Fe1 Ni3 in #139
functional: OFR2
computed E_g: 0.00 eV

Ba1 Bi2 Sn1 in #63, (100) in-plane biaxial strain of +3%
functional: HSE06
computed E_g: 0.00 eV

NbNi in Pmma, +1.2% uniaxial strain along [001]
functional: PBEsol
computed E_g: 0.00 eV

uranium diantimonide in #129
functional: MS1
computed E_g: 0.00 eV
experiment: band gap 0 eV (a metal, no gap)

Cs2 F1 H5 Sn1 in #107, cell parameters taken from Rb2SnH5F
functional: SCAN
computed E_g: 2.61 eV

VBr3 in C2/m, on the lattice of VCl3
functional: HSE06+D3(BJ)
remark: doubtful
computed E_g: 1.84 eV

Ge5 Mg3 P6 Sn1 in #8
functional: N12-SX
computed E_g: 0.00 eV

Cu1 Ru1 in #221
functional: HSEsol
computed E_g: 0.00 eV

Zr2WTi2C5 in R-3m
functional: r2SCAN+D3(BJ)-ATM+SOC
computed E_g: 0.00 eV

Hf2 S8 Sn1 Zr1 in #1, under an applied pressure of 0.5 GPa
functional: HSE06+D3(BJ)
computed E_g: 1.40 eV

ordered PbHgSe0.5Te1.5 in #115
functional: GW (G0W0 from r2SCAN)
computed E_g: 0.87 eV

Ni1 Pd2 in #139, ↑↓↑↓ spin stacking of (001) planes
functional: HSE03
computed E_g: 0.00 eV

Br6 Hg1 Sb1 Tl1 in #149
functional: r2SCAN
computed E_g: 2.15 eV

C3 Ge5 Si4 in #6
functional: r2SCAN
computed E_g: 0.00 eV

Y2Ru3Cu in R-3m, +3.6% biaxial strain in the (0001) plane, other dimensions held
functional: WC
computed E_g: 0.00 eV

Hg2 Se1 Te2 Zn1 in #156, under an applied pressure of 2 GPa
functional: HSE06
computed E_g: 0.21 eV

Cr1 Rh10 W1 in #8, cell parameters taken from CrWCo10
functional: r2SCAN
computed E_g: 0.00 eV

dimanganese boride in #140, (001) in-plane biaxial strain of -1.5%
functional: r2SCAN+rVV10
computed E_g: 0.00 eV
experiment: unstrained Mn2B (phase not stated): band gap 0 eV (a metal, no gap)

Ag1 In1 Mg1 Te3 in #8
functional: M05-2X
computed E_g: 3.66 eV

Ag2 Pt6 Zn1 in #69, (001) in-plane biaxial strain of +1.2%
functional: PBEsol
computed E_g: 0.00 eV

Sc3As2Se in P63/mmc, -1.5% uniaxial strain along [0001]
functional: PBEsol
computed E_g: 0.00 eV

Zr2Zn3Al3 in Pmmm
functional: r2SCAN
computed E_g: 0.00 eV

Cu7 Ni5 in #65
functional: PBEsol+DMFT
computed E_g: 0.00 eV

Co2 Ge3 in #15
functional: r2SCAN
computed E_g: 0.00 eV